MnAg₆GeS₈ (space group F4̄3m); r²SCAN (remark: without LO-TO splitting); ω_max(Γ) 386 cm-1
potassium tetrafluoroferrate(III) (KFeF₄) (space group Cmcm); r2SCAN+U (remark: without LO-TO splitting); ω_max(Γ) 557 cm-1
ammonia (NH₃) (space group P2₁3); r2SCAN+rVV10 (remark: without LO-TO splitting); ω_max(Γ) 3505 cm-1
iron(II) oxide (FeO) (space group C2/c); r2SCAN+U (remark: without LO-TO splitting); ω_max(Γ) 522 cm-1 [expt.: FeO (rock salt, Fm-3m): highest zone-centre phonon = 320 cm⁻¹ (inelastic neutron scattering)]
Zn₂Ta (space group P6₃/mmc); r²SCAN (remark: without LO-TO splitting); ω_max(Γ) 323 cm-1
TaAu₃Se₄ (space group P4̄3m); r2SCAN+rVV10 (remark: without LO-TO splitting); ω_max(Γ) 233 cm-1
PuB₂H₈ (space group R3̄m); r²SCAN (remark: without LO-TO splitting); ω_max(Γ) 2536 cm-1
Cs₂I₄O₁₁ (space group P6₃); r²SCAN (remark: has imaginary modes; without LO-TO splitting); ω_max(Γ) 848 cm-1